wurtzite MnO (P63mc): theory against experiment

Volume
- measured: 13.26 Å³/atom (diffraction)
- calculated, r2SCAN: 12.85 Å³/atom
- calculated, r²SCANh: 13.02 Å³/atom
- calculated, r²SCAN+U+rVV10: 13.15 Å³/atom
- calculated, PBE+U: 13.95 Å³/atom
- calculated, r²SCAN+U: 13.3 Å³/atom
- calculated, HSE06: 13.19 Å³/atom
- calculated, PBE: 12.75 Å³/atom
- calculated, PBE0: 13.19 Å³/atom
- calculated, r²SCAN+rVV10: 12.7 Å³/atom